Simulation summary

Calculations on tetragonal Pb2SiO4 [I4/mmm] with SevenNet-l3i5 (machine-learned potential) yield a volume of 14 Å^3/atom. Experiment gives Pb2SiO4 (C2) a volume of 16.01 Å³/atom (diffraction).

Calculations on trigonal Hg3S2Se [P3m1] with PW91 yield a volume of 28 Å^3/atom.

With DFT (PBE), we obtain for monoclinic KFeSe2 [C2/c] ((001)-plane biaxial strain: +3%) (remark: not the ground state) a volume of 29 Å^3/atom.

Calculations on trigonal Bi2PS3 [P-3m1] (under 1 GPa) with DFT-LDA yield a volume of 21 Å^3/atom.

Calculations on AlInN2 [R-3m] (+1.5% uniaxial strain along [0001]) with DFT-LDA yield a volume of 10 Å^3/atom.

With DFT (PBEsol), we obtain for orthorhombic La3Ni4Si4 [Immm] a volume of 18 Å^3/atom.

With PBE+D3(BJ), we obtain for trigonal TiReS3Se [P3m1] a volume of 18 Å^3/atom.

Calculations on hexagonal-diamond Ge ((0001)-plane biaxial strain: +2.4%) with DFT (PBE) yield a volume of 25 Å^3/atom. When unstrained Ge (Fd-3m) is measured, the volume is 22.64 Å³/atom (298 K, diffraction).

Calculations on orthorhombic Ba3Ti2SnO9 [Pmm2] (uniaxial [100] strain of -0.8%) with DFT (PBE) yield a volume of 14 Å^3/atom.

Calculations on Mn2TiO5 [Cmcm] with PBE+U yield a volume of 12 Å^3/atom.

Calculations on orthorhombic Ge3HfF10 [Pmmm] with SevenNet-0 (machine-learned potential) yield a volume of 12 Å^3/atom.

Calculations on CdTiN2 [R-3m] (-0.8% biaxial strain in the (0001) plane) with DFT (PBEsol) yield a volume of 11 Å^3/atom.